First-principles data

| formula | symmetry | system | experiment | method | remark | result |
|---|---|---|---|---|---|---|
| NbWSi | P-62m, #189 | - | - | r²SCAN | - | mean atomic volume 15 Å3/atom |
| La15Al16O48 | R32, #155 | - | - | r²SCAN | the magnetic order is undecided | maximum magnetic moment on an individual atom 0.09 Bohr magnetons; magnetization 0.03 T; magnitude of the spin polarization at the Fermi level 49 %; lowest energy among non-FM spin configurations, referenced to FM 1 meV per magnetic atom |
| rock-salt ScS | Fm-3m, #225 | - | volume = 17.23 Å³/atom (diffraction) | r²SCAN | - | mean atomic volume 18 Å3/atom |
| CuTe | P3m1, #156 | - | - | r²SCAN+rVV10 | - | incompressibility 44 GPa |
| C(101) slab | Immm, #71 | - | C (diamond, Fd-3m): electron affinity = -1.3 eV (hydrogen-terminated surface); C70 (fullerite): ionisation energy = 6.4 eV (UPS) | r²SCAN+rVV10 | - | electron affinity χ from a semilocal functional 4.47 eV; semilocal ionization energy 5.40 eV |
| Li7Co8GaC32O32 | R3m, #160 | - | - | r²SCAN | - | formation energy from the elements -0.8 eV per atom |
| Sr6Ce2O9 | C2/m, #12 | - | - | HSE | - | computed E_g (direct) 1.89 eV |
| Ac3GeS2 | I4/mmm, #139 | - | - | r²SCAN | - | mean atomic volume 31 Å3/atom |
| Ho2SeS2 | C2/c, #15 | - | - | r²SCAN+rVV10 | - | shear modulus 28 GPa; Young's modulus 74 GPa |
| ZnAl2P2S | P3m1, #156 | - | - | HSE | - | density of states effective mass of holes calculated with the HSE06 hybrid functional 1.35 m₀; valence-band N_v*K* at the HSE06 level 1.4; m_h* in the lightest direction (HSE06) 0.74 m₀; minimum same-k energy spacing between the topmost valence band and the next near the valence band maximum in HSE06 0.04 eV; assured valence-band Fermi surface complexity factor N_v*K* from HSE06 1.4; assured hole DOS mass m_dh calculated with the HSE06 hybrid functional 1.35 m₀ |
| CsMn2NbWSi8O24 | P2, #3 | - | - | r²SCAN | the magnetic order is undecided | maximum magnetic moment on an individual atom 4.11 Bohr magnetons; magnetization 0.00 T; lowest energy among non-FM spin configurations, referenced to FM 0.0 meV per magnetic atom |
| Zr2InN | P63/mmc | - | - | r²SCAN | - | mean atomic volume 17 Å3/atom |
| Ti4Ta2Sn3C4 | P63/mmc, #194 | - | - | r²SCAN | - | ρ 8.45 g/cc; energy above the convex hull of competing phases 11 meV/atom; atomization energy per atom 6.49 eV per atom; total DOS at the Fermi energy 0.41 per eV per atom |
| BaTiO3 | P63/mmc, #194 | - | BaTiO3 (P4mm): density = 6.01 g/cm³ (ceramic, sintered, made by direct writing, near full density) | r²SCAN | - | ρ 5.70 g/cc; energy above the convex hull of competing phases 32 meV/atom; atomization energy per atom 6.41 eV per atom |
| AlPoAt | Pnma, #62 | point defect Be_{Al} | - | the study of a defect (r²SCAN+rVV10, against HSE06's band edges, with one trapped carrier's self-interaction removed) | - | defect formation energy E_f (E_F at midgap, most favorable chemical potentials) 0.21 eV; peak position of the acceptor luminescence band 1.32 eV |
| Zn2P2S6 | P-1, #2 | - | - | r²SCAN+rVV10 | - | incompressibility 22 GPa |
| CuMn2AlO6 | Ibca, #73 | - | - | r²SCAN+U | - | shear modulus 89 GPa; Young's modulus 233 GPa |
| Hf2Si2AsTe | Pmna, #53 | - | - | r²SCAN | - | mean atomic volume 19 Å3/atom |
| CuCrO4 | Cmcm | - | - | r²SCAN+rVV10 | - | mean atomic volume 11 Å3/atom |
| CuAlGe2P4 | Pc, #7 | neutral point defect Va_{Cu}, under copper-rich conditions | - | r²SCAN | - | ΔE_f 1.6 eV |
| Cd4(BH4)I7(02-21) slab | P3m1, #156 | - | - | r²SCAN+rVV10 | perhaps lowered by a distortion | specific surface energy 0.2 J/m2 |
| 2H-WTe2 | P63/mmc, #194 | neutral point defect Va_{Te}, under tellurium-rich conditions | - | r²SCAN+rVV10 | - | ΔE_f 2.8 eV |
| Na2PdPtIn | P3m1, #156 | - | - | r²SCAN+rVV10 | - | net magnetic moment μ 0.0 Bohr magnetons per atom |
| Mg3WN4 | P-43m | - | - | r²SCAN+rVV10 | - | formation energy from the elements -1.0 eV per atom |